DFT results

Co2Sb2PS in Pm was studied in LDA, where its mean atomic volume equals 16 A^3/atom.
Within PBE+D3(BJ), an isolated sheet of SiSSe (180°-twisted bilayer, Se-on-Si stacking) is found to have a lattice parameter along the a axis of 3.372 Å, a nearest-neighbor distance averaged over all atoms of 2.372 Å, a vertical height h between the lowest and highest atoms of 8.700 Å and a vertical separation of the two layer centers of 5.940 Å.
Within PET-OMat-S (machine-learned potential), Co2IrPdSi4 in Pm (superlattice period 1 + 1) is found to have a Debye temperature ΘD from the average sound velocity of 438.7 K.
AlGaInAs2Sb in Pmn2_1 (superlattice period 2 + 2) was studied in PET-OMat-S (machine-learned potential), where its mean atomic volume equals 28 A^3/atom.
Within PBEsol, Hf2SiGeO8 in Cmmm (superlattice period 1 + 1) is found to have a calculated Eg of 1.6 eV.
Within rSCAN, Co2Cu2N in P4/mmm is found to have a density of states N(E) averaged over approximately EF ± 0.4 eV of 0.552 states/eV per atom, a spin polarization near the Fermi level of -73.44 % and a highest spin moment of any atom of 1.888 Bohr magnetons.
In the lab, Nb3Au (Pm-3n) shows a band gap of 0 eV (a metal, no gap). Nb3Au in Pm-3n was studied in vdW-DF-cx, where its calculated Eg equals 0.0 eV.
GaAlIn4As4Sb2 in P3m1 (superlattice period 2 + 2) was studied in PBEsol, where its mean atomic volume equals 28 A^3/atom.
Within Stillinger-Weber (force field), Zn4TeSeS2 in P-4m2 (superlattice period 2 + 2) is found to have a mean atomic volume of 23 A^3/atom.
Within PBE, CaAl2Si2-type Cd2BaAs2 is found to have a formation energy per atom of -0.7 eV per atom.
Within LDA, AlCuPtAg in P4/mmm (superlattice period 1 + 1) is found to have a density of states N(E) averaged over approximately EF ± 0.4 eV of 0.292 states/eV per atom.
Within r²SCAN, Al2ScLaO6 in P4/mmm (superlattice period 1 + 1) is found to have a mean atomic volume of 10 A^3/atom.
Ni2Co2FeMn in P4mm (superlattice period 1 + 1) was studied in PET-OMat-S (machine-learned potential), where its formation energy per atom equals 0.0 eV per atom.
As measured, RhGe (Pnma) has a formation enthalpy of -110 kJ/mol (by direct synthesis calorimetry). orthorhombic rhodium germanide was studied in PBEsol, where its formation energy per atom equals -0.6 eV per atom.
A sheet of NbSe2 (two layers, turned 180°, Se over Se) was studied in LDA, where its work function Φ equals 5.8 eV.
Within SCAN, Pb2GeSi in P-4m2 is found to have a density of states N(E) averaged over approximately EF ± 0.4 eV of 0.127 states/eV per atom.
BaFCl in P4/nmm was studied in GLLB-SC, where its average electron effective mass equals 0.55 m_e.
Within PBE, Al2In2SbAs2P in Pmm2 (superlattice period 2 + 2) is found to have a mean atomic volume of 27 A^3/atom.
AlAg2Sc in Fm-3m was studied in LDA (VWN), where its density of states N(E) averaged over approximately EF ± 0.4 eV equals 0.388 states/eV per atom.
Within PW91, LaScO3 in P63/mmc (remark: doubtful: it includes the strain energy of another functional's geometry) is found to have a formation energy per atom of -3.6 eV per atom.
Mg2SrN2 in P-3m1 was studied in PBE, where its orientationally averaged effective hole mass (harmonic average) equals 0.471 m_e.
AlY2N3 in Immm was studied in PBE, where its formation energy per atom equals -1.3 eV per atom.
Y2TaNbO8 in P-4m2 (1 + 1 superlattice) was studied in PBE (remark: doubtful: it includes the strain energy of another functional's geometry), where its formation energy per atom equals -3.1 eV per atom.
CdMgZn2Se4 in P-42m was studied in GLLB-SC, where its orientationally averaged effective hole mass (harmonic average) equals 0.352 m_e.